{"compound": "Ni₂ThB₂C", "space_group": "I4/mmm", "method": "GGA-PBEsol", "mean density of states in a window of roughly ±0.4 eV centred on EF [states/eV per atom]": 0.503}
{"compound": "(11-20)-oriented alpha-AlLiO₂ surface", "space_group": "R-3m", "system": "film 5.6 angstroms in thickness", "method": "PET-OMAD-S (machine-learned potential)", "surface energy per unit area [J/m²]": 2.10}
{"compound": "(0 1 0)-oriented TiTa₃ surface", "space_group": "Cmmm", "system": "film 7.0 angstroms in thickness", "method": "PET-MAD-S 1.6 (machine-learned potential)", "surface energy per unit area [J/m²]": 2.46}
{"compound": "Ge2SiN4", "space_group": "I-42d", "method": "HSE06@PBE", "calculated largest Eg near the Fermi energy [eV]": 3.826, "calculated energy gap between occupied and unoccupied states [eV]": 3.826}
{"compound": "Zn₃Cd₂Se₄Te", "space_group": "Imm2", "method": "GGA-PBE", "formation energy [eV/atom]": -0.61}
{"compound": "(1 0 0)-oriented PdCo surface", "space_group": "Pmmn", "system": "film 6.6 angstroms in thickness", "method": "optB88-vdW", "mean density of states in a window of roughly ±0.2 eV centred on EF [states/eV per atom]": 1.148, "spin polarization near the Fermi level [%]": -68.20, "largest local spin magnetic moment μ_spin [μB]": 2.024}
{"compound": "Sb2Te3", "space_group": "R-3m", "system": "sheet, 2 layers", "method": "HSE", "valence band maximum below the vacuum level [eV]": 4.83}
{"compound": "NiRuGeSi", "space_group": "Pmn2₁", "method": "GGA-PBEsol", "lowest zone-centre optic mode frequency (negative when imaginary) [cm⁻¹]": 102.0}
{"compound": "ordered Ge₁.₅Si₁.₅N₄", "space_group": "R-3m", "system": "O_{N} (next to 3 Ge and 1 Si), 1-in-16 replacement", "method": "GGA-PBE", "substitution energy E_sub [eV]": -1.17}
{"compound": "tiemannite (HgSe)", "method": "SevenNet-l3i5 (machine-learned potential)", "V/N [Å3/atom]": 30.9, "observed": "volume 28.15 Å³/atom (diffraction)"}
{"compound": "(1 1 0)-oriented HfNF surface", "space_group": "F-43m", "system": "film 12.7 angstroms in thickness", "method": "AM05", "valence band maximum below the vacuum level [eV]": 4.80}
{"compound": "B1 ScN", "system": "neutral V_{Sc}, 32-atom supercell", "method": "LDA", "largest local spin magnetic moment μ_spin [μB]": 0.099}
{"compound": "VTaC2", "space_group": "P4/mmm", "method": "MS2", "remark": "doubtful: it includes the strain energy of another functional's geometry", "formation energy [eV/atom]": -0.46}
{"compound": "RuTiPb₂O₆", "space_group": "I4/m", "method": "GGA-PBEsol", "a-axis lattice constant [Å]": 5.535, "lattice parameter c [Å]": 7.879}
{"compound": "CdI2-type TiTe₂", "system": "two-dimensional structure, 4-layer stack", "method": "LDA", "E_vac − EF [eV]": 5.10, "observed": "TiTe2 (1T-CdI2 type, P-3m1): work function 5.5 eV ((001) face, very-low-energy electron diffraction)"}
{"compound": "W₃NbS₅Se₃", "space_group": "Cm", "method": "GGA-PBE", "calculated Eg [eV]": 0.00}